compound & space group & system & functional & remark & atomic volume [Å3/atom] & expt. \\
\hline
kesterite Cu$_{2}$ZnGeTe$_{4}$ & - & - & DFT-PBEsol & - & 27 & - \\
trigonal InGa$_{3}$AsSb$_{3}$ & P3m1 & - & PET-MAD-S 1.6 (machine-learned potential) & - & 29 & - \\
Ba2GeAl & R3m & - & PET-OMAD-S (machine-learned potential) & - & 37 & - \\
tetragonal Ti-V-W compound TiVW$_{6}$ & P4/mmm & - & DFT-PBEsol & - & 15 & - \\
A15 Cr$_{3}$Pt & - & - & MS0 & - & 12 & volume 13.03 Å³/atom (diffraction) \\
pyrochlore Sc2Si2O7 & Fd-3m & at 2 GPa & rigid-ion Morse (force field) & - & 10 & Sc2Si2O7 (C2/m) at ambient pressure: volume 11.47 Å³/atom (diffraction) \\
orthorhombic V-Co compound V$_{5}$Co & Cmmm & - & DFT (LDA) & - & 12 & - \\
cubic lithium nitride Li$_{3}$N & Pm$\bar{3}$m & - & DFT-r2SCAN & - & 14 & Li3N (P6/mmm): volume 11.36 Å³/atom (diffraction) \\
rhombohedral RbSrCaO$_{6}$I & R3 & under 10 GPa & PBEsol+D3(BJ) & - & 14 & - \\
tetragonal YC$_{2}$ & I4/mmm & +1% equibiaxial strain in (001) & DFT-HSE06 & - & 14 & unstrained YC2 (I4/mmm): volume 13.95 Å³/atom (diffraction) \\
hexagonal Hf$_{4}$AuC$_{2}$S & P$\bar{6}$m2 & - & DFT-PBEsol & - & 15 & - \\
rhombohedral gallium aluminum nitride GaAlN$_{2}$ & R$\bar{3}$m & - & DFT-r2SCAN & - & 9 & - \\
cubic Ta-W-Al compound Ta$_{2}$WAl & Fm$\bar{3}$m & - & DFT-PBEsol & - & 17 & - \\
tetragonal Mg-La-Y compound MgLaY & I4mm & - & DFT-r2SCAN & - & 31 & - \\
tetragonal yttrium copper phosphide YCu$_{3}$P & I4mm & - & DFT-PBEsol & - & 15 & - \\
trigonal barium silver selenide BaAg$_{2}$Se$_{2}$ & P$\bar{3}$m1 & - & DFT-r2SCAN & - & 27 & - \\
tetragonal beryllium cadmium mercury telluride Be$_{2}$CdHgTe$_{4}$ & I$\bar{4}$ & - & DFT-PBEsol & - & 27 & - \\
orthorhombic La$_{4}$O$_{4}$TeS & Cmmm & +1.6% equibiaxial strain in (100) & r²SCAN+D4 & - & 22 & - \\
LiInS2 & P-4m2 & - & DFT-HSE06 & - & 23 & LiInS2 (Pna21): volume 22.43 Å³/atom (diffraction) \\
Ti3NbAl2Ru6 & C2/m & - & PET-OMat-S (machine-learned potential) & - & 15 & - \\
orthorhombic yttrium iridium silicide Y$_{2}$IrSi & Amm2 & uniaxial strain ε = -1% along [001] & DFT-HSE06 & - & 22 & - \\
trigonal Cd$_{3}$ZnS$_{3}$Te & P3m1 & - & r²SCAN+D4 & - & 26 & - \\
antiperovskite Ca$_{3}$SnO & - & +2.25% equibiaxial strain in (110) & DFT-PBEsol & - & 23 & unstrained Ca3SnO (Pm-3m): volume 22.59 Å³/atom (diffraction) \\
monoclinic Rb$_{2}$HfBr$_{4}$I$_{2}$ & C2/m & - & PET-OMat-S (machine-learned potential) & - & 41 & - \\
Ga2Al2P3N & P3m1 & - & GFN1-xTB (tight binding) & - & 20 & - \\
CrB-type ScSi & - & under 5 GPa & DFT (LDA) & - & 17 & - \\
Ag2H6N2IBr & Pm & - & PET-MAD-S 1.6 (machine-learned potential) & - & 15 & - \\
delta-AuSn & - & uniaxial strain ε = +0.5% along [0001] & DFT-HSE06 & - & 23 & unstrained AuSn (P63/mmc): volume 22.35 Å³/atom (diffraction) \\
orthorhombic barium strontium beryllium arsenide BaSrBeAs$_{2}$ & Cmc2$_{1}$ & - & DFT-HSE06 & - & 29 & - \\
rhombohedral magnesium cadmium cobalt oxide MgCd$_{2}$CoO$_{4}$ & R3m & - & PET-OMat-S (machine-learned potential) & not the ground state & 15 & - \\
trigonal SrMgPCl & P3m1 & - & PET-OMAD-S+D3(BJ) (machine-learned potential) & - & 25 & - \\
double perovskite Sr$_{2}$AlTaO$_{6}$ & - & uniaxial strain ε = +1.2% along [001] & ωB97X & - & 12 & - \\